Computed values

Compound	Space group	Case	Method	Remark	Result	experimental value
AuSnSb	P213	Se substituting for Sb, 1 in 8	r2SCAN	-	cell parameter a 6.675 Å; ⟨d⟩ from the doped site to its 4 NNs 2.761 Å; relative variation of the volume per atom -0.585 %	-
TaWSe4	P-6m2	-	r2SCAN+rVV10	-	average DOS within approximately ±0.4 eV of the Fermi level 0.360 states/eV per atom	-
In5P2As3(100) surface	I-4m2	thickness t = 8.5 Å	LDA	-	computed E_gap 0.85 eV	In5P2As3 (alloy, F-43m): band gap = 0.79 eV (film, 77 K, photoluminescence)
SrIrSi(001) surface	P213	thickness t = 12.9 Å	HSEsol	-	work function 2.92 eV	-
Sr5CaO6(010) surface	C2/m	thickness t = 5.4 Å	vdW-DF3-opt2	-	electron affinity (EA) 2.26 eV	-
Ca2HfPt4Ga3	P-4m2	neutral Hf_Pt (site 2 of 3), cell size N_atoms = 30	r2SCAN	-	mean outward displacement of first-shell atoms from the defect site 0.177 Å; greatest distance moved by any host atom 0.198 Å	-
CsCrP2S7	C2	-	PBEsol+U	-	highest spin moment of any atom 3.148 μ_B	-
VRh3	P63/mmc	(0001) surface, 8.5 Å film	PET-OMat-S (machine-learned potential)	-	surface energy per unit area 2.11 J m-2	-
TiTaW2	Imm2	(010) surface, 4.5 Å film	vdW-DF2	-	average DOS within approximately ±0.2 eV of the Fermi level 1.419 states/eV per atom	-
Sr4Mg5La	P4/mmm	(101) surface, 12.0 Å film	WC	doubtful: it includes the strain energy of another functional's geometry	surface energy per unit area 0.87 J m-2	-
Hf4Ni3Au	Pm	-	PBEsol	-	volume 16.7 Å^3/atom	-
Ti4PdS8	C2/m	P_S (site 1 of 3), 1/16 substitution	HSE06	-	average DOS within approximately ±0.4 eV of the Fermi level 0.199 states/eV per atom	-
La2AgSi2(010) surface	C2/m	thickness t = 8.9 Å	PET-OMAD-S (machine-learned potential)	-	surface energy per unit area 1.06 J m-2	-
Sc6InAlN8	P-42m	neutral V_Sc (site 2 of 3), cell size N_atoms = 32	HSE06	doubtful: the cell, or its vacuum, may be too small for this result	computed largest eigenvalue gap in the neighborhood of the Fermi level 1.137 eV	-
TiCoAl4	Amm2	-	EAM (force field)	-	bulk modulus B 84 GPa	-
Ga3NAsSb	Imm2	(010) surface, 7.8 Å film	MS-PBEl	-	work function 3.80 eV	-
NaLi2Sc6Nb3N12	Fmm2	-	HSE06	-	electron effective mass 0.51 m_e	-
RaMoF6	R-3m	O_F, 1/18 substitution	HSE06	-	total magnetic moment per cell 5 μ_B; highest spin moment of any atom 1.259 μ_B	-
InGa3N4	I-42m	neutral N vacancy, 32-atom cell	r2SCAN	-	mean outward displacement of first-shell atoms from the defect site -0.035 Å; greatest distance moved by any host atom 0.342 Å	-
Ga4PBiSb2	P-42m	-	PET-OMat-S (machine-learned potential)	-	aggregate shear-wave velocity V_S 2.252 km/s; θ_D from the mean sound velocity 243.8 K	-
MgZrCo	Cmcm	-	EAM (force field)	doubtful: it relaxed to a cell whose proportions differ from the given one's by over 8%; without LO-TO splitting	top zone-centre optical mode 334 cm-1	-
K2NaNbO4(100) surface	I-4	thickness t = 11.4 Å	HSE12s	-	valence band maximum below the vacuum level 6.15 eV	-
InGaTe2(101) surface	I4/mcm	thickness t = 10.4 Å	SevenNet-0 (machine-learned potential)	-	surface energy per unit area 0.24 J m-2	-
SrAu4CuGa2	R-3m	(10-10) surface, 5.1 Å film	HSE06	-	computed E_gap 0.00 eV	-